[HSE06@PBE] GaSe, arsenic at the selenium position in a sheet, 1 of 18 replaced: calculated maximum bandgap in the neighbourhood of the Fermi energy = 1.649 eV, calculated HOMO-LUMO energy gap ΔEHL = 0.649 eV, net spin magnetic moment per cell = 1 Bohr magnetons, maximum local spin moment = 0.179 Bohr magnetons
[PBEsol] rock-salt ZnO (Fm-3m): volume = 9.8 Å3/atom; vs measured: ZnO (P63mc): volume 11.90 Å³/atom (298 K, diffraction)